- orthorhombic CsBaP (space group Pnma, no. 62), element: Ba: r2SCAN, harmonic root-mean-square displacement of Ba along one axis at 298 K by r2SCAN 0.130 Å
- orthorhombic Ca$_2$YSi$_5$ (space group Amm2, no. 38): r2SCAN+rVV10 bulk modulus 64 GPa
- orthorhombic K$_3$LiSi$_4$ (space group Pnma, no. 62), temperature: 300: PBEsol lattice thermal conductivity in its best direction at 300 K by the Boltzmann equation in PBEsol 0.59 W/(m K), mean lattice thermal conductivity with one isotope of each element at 300 K by the Boltzmann equation in PBEsol 0.57 W/(m K), share of the heat-carrying phonons' scattering that is by four-phonon collisions at 300 K by the Boltzmann equation in PBEsol 10.0 %, free path beyond which half of the heat is carried at 300 K by the Boltzmann equation in PBEsol 8.0 nm, lattice thermal conductivity along a at 300 K by the Boltzmann equation in PBEsol 0.59 W/(m K), lattice thermal conductivity along b at 300 K by the Boltzmann equation in PBEsol 0.59 W/(m K)
- NiPd3Si4 (space group P21/m): r2SCAN resistivity at 300 K 16.7 μΩ cm
- tetragonal Si$_3$Se$_5$S (space group P4$_2$/m, no. 84): r2SCAN magnetic moment 0.00 μB/atom
- fluorite-type CuAl$_2$ (space group Fm$\bar{3}$m, no. 225): PBEsol volume 15.7 Å³/atom [experimental value: CuAl2 (I4/mcm): volume = 14.96 Å³/atom (diffraction)]
- hexagonal PtAu$_3$ (space group P6$_3$/mmc, no. 194): r2SCAN magnetic moment 0.00 μB/atom
- monoclinic Ba$_4$AlTaO$_8$ (space group P2$_1$/c, no. 14): r2SCAN bulk modulus 85 GPa
- orthorhombic BeAlSiO$_3$N (space group Pca2$_1$, no. 29): Boltzmann equation in r2SCAN share of the lattice thermal conductivity that is tunnelling between modes at 300 K by the Boltzmann equation in r2SCAN 3.00 %, ratio of the best direction's lattice thermal conductivity to the worst's at 300 K by the Boltzmann equation in r2SCAN 1.88, lattice thermal conductivity in its worst direction at 300 K by the Boltzmann equation in r2SCAN 13.51 W/(m K), mean width of the phonons, as a share of their frequency, at 300 K by the Boltzmann equation in r2SCAN 1.00 %, mean lattice thermal conductivity at 300 K by the Boltzmann equation in r2SCAN 19.47 W/(m K), mean lattice thermal conductivity in r2SCAN at 300 K in grains of 20 nm 5.9 W/(m K)
- hexagonal RbNaNb$_2$Se$_4$ (space group P6$_3$/mmc, no. 194), carriers: electrons: HSE06 electron mass in HSE06, in the lightest direction 0.53 mₑ, electron mass in HSE06, in the heaviest direction 1.41 mₑ, assured density-of-states mass of the electrons in HSE06 4.04 mₑ, complexity factor of the electrons in HSE06 9.5, assured complexity factor of the electrons in HSE06 9.3, least vertical distance from the electrons' band to the next, near its edge, in HSE06 0.00 eV
- rock-salt LaP (space group Fm-3m): r2SCAN shear modulus 48 GPa, Young's modulus 118 GPa
- tetragonal Cu$_3$Au$_2$ (space group I4/mmm, no. 139), (110) surface: r2SCAN+rVV10 work function 5.01 eV
- triclinic Zn$_4$Si$_{10}$O$_{23}$F$_2$ (space group P1, no. 1): r2SCAN volume 14.1 Å³/atom
- Mg2PtSi (space group P63/mmc): HSE06+D3 density 7.08 g/cm³
- monoclinic CdZnAs$_4$ (space group P2$_1$/c, no. 14): r2SCAN magnetic moment 0.00 μB/atom
- double perovskite La$_2$MgGeO$_6$, temperature: 300: Boltzmann equation in r2SCAN mean lattice thermal conductivity in r2SCAN at 300 K 3.1 W/(m K), lattice thermal conductivity in its worst direction at 300 K by the Boltzmann equation in r2SCAN 2.70 W/(m K), ratio of the best direction's lattice thermal conductivity to the worst's at 300 K by the Boltzmann equation in r2SCAN 1.39, mean width of the phonons, as a share of their frequency, at 300 K by the Boltzmann equation in r2SCAN 2.87 %, share of the lattice thermal conductivity that is tunnelling between modes at 300 K by the Boltzmann equation in r2SCAN 12.53 %
- orthorhombic Y$_4$Sn$_2$Se$_5$ (space group Immm, no. 71), wavelength: 555, thickness: 200: r2SCAN, from the optical spectrum plasma energy of the free electrons 2.51 eV
- orthorhombic C (space group Immm, no. 71): perturbation theory (r2SCAN) electronic permittivity, as AMSET was given it 5.3
- triclinic CsVSe$_2$ (space group P$\bar{1}$, no. 2): r2SCAN volume 34.7 Å³/atom
- trigonal Sc$_4$Nb$_5$C$_4$N$_5$ (space group P$\bar{3}$m1, no. 164), spin-orbit: if heavy: linear response in r2SCAN electron-phonon coupling λ 0.98
- 1T-Li$_2$NiO$_2$: r2SCAN shear modulus 81 GPa, Young's modulus 202 GPa
- hexagonal PdIn (space group P6$_3$/mmc, no. 194): r2SCAN+rVV10 formation energy -0.49 eV/atom [experimental value: PdIn (Pm-3m): formation enthalpy = -122.8 kJ/mol, or -0.6364 eV/atom (powder, 320 K, liquid-tin solution calorimetry)]
- monoclinic Rb$_3$Ge$_2$Br$_7$ (space group P2$_1$/c, no. 14), (001) surface: r2SCAN+rVV10 surface energy 0.22 J/m2
- tetragonal Zn$_3$CoS$_4$ (space group I$\bar{4}$2m, no. 121): HSE06 theoretical band gap 3.16 eV
- PdBe2 (space group Fd-3m): PBEsol density 6.99 g/cm³, energy above competing phases 54 meV/atom, states at Fermi level 0.47 per eV per atom
- rhombohedral ScZrV$_2$O$_6$ (space group R3, no. 146): r2SCAN density 4.90 g/cm³, energy above competing phases 59 meV/atom, cohesive energy 6.76 eV/atom
- tetragonal Cr$_3$Si$_4$ (space group I4/mmm, no. 139): r2SCAN phonon-limited resistivity at 300 K along the best direction 24.60 μΩ cm
- trigonal Ba$_4$Ni$_3$O$_9$ (space group P321, no. 150): r2SCANh theoretical least direct gap 2.33 eV, theoretical band gap with spin-orbit coupling 2.27 eV, density 6.41 g/cm³, energy above competing phases -3 meV/atom
- MnNbTe (space group F-43m), (331) surface, no spin: r2SCAN+rVV10 (remark: may be polar) surface energy 2.10 J/m2
- rock-salt PbS, (110) surface: r2SCAN surface energy 0.30 J/m2
- tetragonal AlIrTeO$_6$ (space group P4$_2$nm, no. 102), (211) surface: r2SCAN (remark: may be polar) surface energy 1.38 J/m2
- orthorhombic Ca$_6$MgNiPt (space group Immm, no. 71): r2SCAN mean ε2 of the transitions between bands from 800 to 2500 nm 32.7, mean absorption of a small sphere in water from 700 to 1350 nm 6.4 μm² per μm³, mean absorption of a small sphere in water from 400 to 700 nm 45.0 μm² per μm³